orthorhombic CuGeO₃ (No. 51), two-dimensional (2D) nanosheet, 1 monolayer | HSE12 (remark: not the ground state) | largest local magnetic moment (spin contribution): 0.782 μ_B
monoclinic wolframite-type CuWO4 (P2/c) | hybrid DFT (HSE06) (remark: not the ground state) | largest local magnetic moment (spin contribution): 0.790 μ_B; vs experimental value: CuWO4 (triclinic cuproscheelite, P-1): ordered moment 0.67 μB (for Cu)
UOS (P4/nmm) | DFT (r2SCAN) | largest local magnetic moment (spin contribution): 2.007 μ_B; vs experimental value: ordered moment 1.9 μB (for U, neutron diffraction)
OsCrKO₆ (112̄0) (No. 149), film thickness 10.2 Å | DFT (r2SCAN) (remark: not the ground state) | largest local magnetic moment (spin contribution): 1.966 μ_B
SnVPtS6 (Cm) | MGGAC | largest local magnetic moment (spin contribution): 1.216 μ_B
GdMnGe2O7 (Cmme) | optB88-vdW+U | largest local magnetic moment (spin contribution): 6.840 μ_B
SnVS₄ (No. 13), two-dimensional (2D) nanosheet, 2 monolayers | r²SCAN+D3(BJ) | largest local magnetic moment (spin contribution): 1.142 μ_B
Ni₂PtCo₄ (112̄0) (No. 160), film thickness 6.4 Å | DFT (r2SCAN) | largest local magnetic moment (spin contribution): 2.152 μ_B